Calculated properties

## BaSiO3 (barium metasilicate) (Amm2)
GGA-PBE results
bulk modulus: 82 GPa

## ScBi2FeO6 (R3), -1.5% [0001] uniaxial strain
GGA-PBEsol results
remark: not the ground state; without LO-TO splitting
highest zone-center phonon frequency: 636 cm⁻¹

## ordered Si0.5Ge0.5 (P3m1)
HSEsol results
calculated smallest direct gap: 1.152 eV

## Zr2NbN3 (P-6)
SevenNet-0 (machine-learned potential) results
formation energy: -1.24 eV per atom

## CdZn5S4Se2 (P3m1), -0.8% uniaxial strain along [1-100]
GGA-PBE results
hole mass (harmonic mean over directions): 0.353 m_e
energy relative to the unstrained cell: 0.354 meV/atom
uniaxial stress, positive in tension: -0.615 GPa

## Y2TiAlO6 (Fm-3m)
GGA-PBE results
calculated band gap: 0.00 eV

## ordered HfW0.5Mo0.5N2 (C2/m), +2.4% [010] uniaxial strain, lateral dimensions fixed
GGA-PBEsol results
density of states within about 0.2 eV of the Fermi level: 0.262 states/eV per atom
energy relative to the unstrained cell: 9.478 meV/atom
uniaxial stress, positive in tension: 11.73 GPa

## MoSeS (molybdenum sulfide selenide) (C2/m), (100) in-plane biaxial strain of +1%
PBE+D3(BJ) results
lattice constant a: 25.42 Å
lattice constant b: 3.245 Å
lattice constant c: 5.607 Å
density: 6.070 g/cm³
mean distance to the nearest neighbour: 2.446 Å
shortest distance from Mo to its first shell of neighbours: 2.401 Å

## Re2O4Cl5 (P1), +1.5% biaxial strain in (001), no Poisson relaxation
GGA-PBEsol results
net magnetic moment: 0.09 μB per atom

## GeBiGaTe4 (I-4m2), at the lattice parameters of GeBiSbTe4
GGA-PBE results
density of states within about 0.2 eV of the Fermi level: 0.664 states/eV per atom

## ZnSnO2 (P4mm)
LDA results
calculated smallest direct gap: 1.784 eV

## GeSi3O8 (P2/m)
GLLB-SC results
mean electron effective mass: 0.50 electron masses

## Al5Ga3N8 (P-4), -2.4% biaxial strain in the (100) plane
PBE+D3(BJ) results
calculated band gap: 3.17 eV

## B2NP (Pmm2)
r2SCAN+D3(BJ) results
remark: doubtful: it includes the strain energy of another functional's geometry
formation energy: -0.33 eV per atom

## BaHfSb2S2 (P4mm)
PET-MAD-S 1.6 (machine-learned potential) results
formation energy: -1.19 eV per atom

## O3-NaCoO2 (R-3m)
r²SCAN results
lattice constant a: 2.884 Å
lattice constant c: 15.45 Å
density: 5.099 g/cm³
mean distance to the nearest neighbour: 2.027 Å
experimental value: a = 2.886, c = 15.587 Å (O3-type layered, 300 K, hexagonal setting, synchrotron powder XRD)

## ScVF6 (P-31m)
HSE results
net magnetic moment: 0.25 μB per atom

## ordered Ta0.5Nb0.5N (Imm2)
PET-OMAD-S (machine-learned potential) results
formation energy: -1.30 eV per atom

## ordered Ba0.5Sr0.5RuO3 (Imm2), (001) in-plane biaxial strain of +1.6%
GGA-PBE results
volume: 13.2 Å³ per atom

## Ta2WCN2 (Amm2), (100) in-plane biaxial strain of +2.4%
GGA-PBEsol results
lattice constant a: 2.832 Å
lattice constant b: 8.994 Å
lattice constant c: 5.181 Å
density: 14.74 g/cm³
mean distance to the nearest neighbour: 2.222 Å
shortest distance from N to its first shell of neighbours: 2.229 Å

## ordered Hf0.5Zr0.5SiSe4 (I-4m2)
GGA-PBE results
formation energy: -0.71 eV per atom

## In4ISe2S (Cm)
LDA results
formation energy: -0.40 eV per atom

## AuSbO2 (P3m1)
GGA-PBEsol results
volume: 16.3 Å³ per atom

## LiZrNbAg (Pmm2), +2% biaxial strain in the (100) plane
GGA-PBE results
longest distance from Li to its first shell of neighbours: 3.292 Å
strain normal to the (100) plane: -1.146 %